triclinic C<sub>18</sub>H<sub>14</sub>O<sub>2</sub>S<sub>2</sub> (P-1, #2) by r²SCAN+D3(BJ) -> maximum distance from S to its first-shell neighbors 1.734 Å
trigonal AgLi<sub>2</sub>LaBi<sub>2</sub> (P-3m1, #164) by GGA-PBEsol -> density ρ 8.040 g cm⁻³, mean nearest-neighbor separation 2.909 Å, a 4.681 Å, unit-cell edge length c 7.386 Å, average distance from the Ag site to its 14 nearest neighbors 3.165 Å
rhombohedral InBN<sub>2</sub> (R3m, #160) by PET-OMAD-S (machine-learned potential) -> frequency of the lowest Γ-point optical mode (negative values denote imaginary frequencies) 190.5 1/cm
monoclinic Na<sub>4</sub>Y<sub>2</sub>ScInTe<sub>8</sub> (C2/m, #12) by HSE (remark: doubtful: the gap is so narrow that the bands may be inverted) -> hole effective mass m<sub>h</sub>* harmonically averaged over directions 0.249 mₑ
orthorhombic Ta<sub>3</sub>NbW<sub>2</sub>Ag<sub>2</sub> (Pmm2, #25) by r²SCAN+rVV10 -> average volume per atom 17.1 A^3/atom
orthorhombic MgCu<sub>2</sub>SiS<sub>4</sub> (Pmn2<sub>1</sub>, #31), +1.5% biaxial (100) strain at constant perpendicular cell length by r²SCAN -> theoretical electronic band gap 2.09 eV [experiment: unstrained MgCu2SiS4 (Pmn21): band gap 3.2 eV (powder, UV/Vis/NIR diffuse reflectance)]
α2-trititanium aluminide, biaxial ε<sub>∥</sub> = -0.5%, (11-20) plane by r²SCAN -> theoretical electronic band gap 0.00 eV [experiment: unstrained Ti3Al (P63/mmc): band gap 0 eV (metallic, no gap)]
monoclinic CdMnS<sub>2</sub> (Cm, #8), biaxial ε<sub>∥</sub> = -0.5%, (100) plane by MACE-MPA-0 (machine-learned potential) -> strain energy 0.291 meV/atom, mean in-plane normal stress in the tension-positive convention -0.385 GPa
monoclinic titanium trisulfide (P2<sub>1</sub>/m, #11) by HSE06+D3 -> theoretical electronic band gap 1.05 eV [experiment: band gap 1.3 eV]
tetragonal Zr<sub>4</sub>VC<sub>4</sub> (I4/m, #87) by GGA-PBEsol -> average volume per atom 13.2 A^3/atom
rhombohedral NaBrF<sub>6</sub> (R-3m, #166) by PBEsol+D3(BJ) (remark: doubtful) -> hole effective mass m<sub>h</sub>* harmonically averaged over directions 3.680 mₑ
Co4Ni3Cu (P2/m), -2% uniaxial strain along [010] by GGA-PBEsol -> a 4.322 Å, b 2.391 Å, unit-cell edge length c 8.153 Å, density ρ 9.495 g cm⁻³, mean nearest-neighbor separation 2.391 Å, shortest bond length from Ni to its first coordination sphere 2.391 Å
tetragonal FeAlGe (I4mm, #107) by HSE -> average volume per atom 13.0 A^3/atom
beta-KrF2 (P42/mnm), at 3 GPa by GLLB-SC -> hole effective mass m<sub>h</sub>* harmonically averaged over directions 2.080 mₑ
tetragonal ZrTiNbSb (I4/mmm, #139) by SevenNet-l3i5 (machine-learned potential) -> average volume per atom 20.1 A^3/atom
monoclinic C<sub>26</sub>H<sub>20</sub>N<sub>2</sub>O<sub>4</sub>S<sub>4</sub> (C2/c, #15) by SCAN+rVV10 (remark: doubtful: the cell isn't fully relaxed) -> ΔE<sub>f</sub> -0.17 eV/atom
rhombohedral germanium carbide (R3m, #160), lattice parameters set to SiC values by r²SCAN -> theoretical electronic band gap 2.41 eV
tetragonal carbon dioxide (P4<sub>2</sub>/mnm, #136), P41212 before optimization by MACE-MPA-0 (machine-learned potential) (remark: doubtful: it includes the strain energy of another functional's geometry) -> ΔE<sub>f</sub> -1.47 eV/atom
monoclinic ordered In<sub>0.5</sub>Al<sub>0.5</sub>Cl<sub>3</sub> (C2, #5), under uniaxial strain of +1.5% in the [100] direction by EV93 -> median optical transition energy 9.806 eV
Cs2TeI6 (Fm-3m) by r²SCAN -> average volume per atom 46.8 A^3/atom
hexagonal SrLa<sub>2</sub>Cu<sub>3</sub>Ag<sub>3</sub> (P-62m, #189), under uniaxial strain of +1.6% in the [11-20] direction by GGA-PBEsol -> average volume per atom 22.4 A^3/atom
Fe3N2 (I4/mmm), spins ferromagnetic by r²SCAN -> a 2.855 Å, unit-cell edge length c 11.82 Å, density ρ 6.744 g cm⁻³, mean nearest-neighbor separation 1.951 Å
monoclinic SnGe<sub>2</sub>S<sub>3</sub> (P2<sub>1</sub>/m, #11), lattice parameters set to SnGe<sub>2</sub>Se<sub>3</sub> values by rev-vdW-DF2 -> hole effective mass m<sub>h</sub>* harmonically averaged over directions 0.507 mₑ
CrAs2 (Pnn2), at 5 GPa by HSE -> magnetization M 0.00 μB per atom